Compound, Symmetry, System, expt., Theory, Remark, Result
Pd6AgZn5, "Immm, No. 71", -, -, r2SCAN, -, Pd 4d partial density of states at the Fermi level per eV per Pd atom 0.11; Ag 4d partial density of states at the Fermi level per eV per Ag atom 0.045; Zn 3d partial density of states at the Fermi level per eV per Zn atom 0.006
Mg3Co7B2, R-3m, -, -, r2SCAN, -, maximum integrated spin magnetization within an atomic sphere 2.00 Bohr magnetons
Hf4ZrRh5, "P4/mmm, No. 123", -, -, r2SCAN, elastically unstable, calculated density 12.6 g/cm³
NiCu, "Cm, No. 8", -, -, r2SCAN, -, 3d orbital population per Ni atom (occupied states) 8.9; barycentre of the filled part of the Ni 3d band referenced to the Fermi energy -1.80 eV; 3d orbital population per Cu atom (occupied states) 9.8; barycentre of the filled part of the Cu 3d band referenced to the Fermi energy -2.96 eV
CaPt2B2C, I4/mmm, -, -, r2SCAN, -, minimum B–C interatomic distance 1.46 Å; minimum Pt–B interatomic distance 2.25 Å; minimum Ca–C interatomic distance 2.70 Å
TiSnSe2, "R-3m, No. 166", -, -, r2SCAN, -, ε1 at 633 nm -0.95; imaginary part of the dielectric function at 633 nm 13
Cr2P4O13, "P2_1/c, No. 14", -, -, HSE06, -, calculated band gap 4.71 eV
EuCl3·6H2O, "P2/c, No. 13", 151Eu Mössbauer spectrum, -, r2SCAN+rVV10, -, Eu isomer shift relative to EuF3 1.6 mm/s
C15H12CdN4O4, "P-1, No. 2", -, -, r2SCAN+rVV10, -, calculated Eg^dir 3.44 eV
YAuZn, P63/mmc, -, -, r2SCAN, -, N(EF) with SOC 0.60 per eV per atom
Rb2Be2Si2O7, Pnn2, -, -, r2SCAN, -, "ratio of bulk to shear moduli (K/G) 2.30; vl 5.26 km/s; transverse speed of sound 2.76 km/s; mean sound velocity vm 3.09 km/s; Debye temperature (ΘD) 375 K; κL,min 1.0 W/m-K"
C2H5LiO2, "Pbca, No. 61", -, -, r2SCAN+rVV10, -, "ratio of bulk to shear moduli (K/G) 2.32; vl 4.64 km/s; transverse speed of sound 2.43 km/s; mean sound velocity vm 2.72 km/s; Debye temperature (ΘD) 408 K; κL,min 1.3 W/m-K"
CsB3H8, "Cmcm, No. 63", -, CsB3H8 (Ama2): volume = 11.91 Å³/atom (diffraction), r2SCAN, -, volume 11.7 A^3/atom
Tm2HgSe4, "Fd-3m, No. 227", -, -, r2SCAN+rVV10, 4f levels left out, calculated Eg^dir 0.19 eV
V3Rh3Pt2, "Pmmm, No. 47", -, -, r2SCAN, "metallic, and in good metals electrons carry most of the heat", "ratio of bulk to shear moduli (K/G) 1.63; vl 5.62 km/s; transverse speed of sound 3.27 km/s; mean sound velocity vm 3.62 km/s; Debye temperature (ΘD) 449 K; κL,min 1.2 W/m-K"
CsCu2BrCl2, "P2_1/m, No. 11", -, -, r2SCAN+rVV10, -, formation energy per atom -1.13 eV atom⁻¹
BaScMgSn2, I-4m2, -, -, r2SCAN, -, ε1 at 633 nm 7.0; imaginary part of the dielectric function at 633 nm 16
Ga4BiSb2Te, "I-42m, No. 121", -, -, r2SCAN+rVV10, -, L* (CIELAB colour) 68; CIE a* -3; CIELAB b* -5; CIELAB chroma 6
ScCoAl4, "Pmma, No. 51", -, -, r2SCAN, -, wavelength of the reflectance dip 470 nm; reflectivity at the dip 51 %
TbCuSb2, "P4/nmm, No. 129", -, -, r2SCAN, -, avg. Im ε_inter for λ from 800 to 2500 nm 17
B3S3Br3, "P2_1/c, No. 14", -, -, r2SCAN+rVV10, -, minimum B–S interatomic distance 1.80 Å; minimum B–Br interatomic distance 1.92 Å
Ni3CrSe2S2, "Cmm2, No. 35", -, -, r2SCAN, -, 3d orbital population per Ni atom (occupied states) 8.8; barycentre of the filled part of the Ni 3d band referenced to the Fermi energy -1.99 eV; 3d orbital population per Cr atom (occupied states) 5.3; barycentre of the filled part of the Cr 3d band referenced to the Fermi energy -2.73 eV; 4p orbital population per Se atom (occupied states) 4.4; barycentre of the filled part of the Se 4p band referenced to the Fermi energy -4.13 eV
Ba2Ag3AuZn4, "P-4m2, No. 115", -, -, r2SCAN, -, wavelength of the reflectance dip 630 nm; reflectivity at the dip 65 %
ScTaPt4, C2/m, -, -, r2SCAN, -, formation energy per atom -0.91 eV atom⁻¹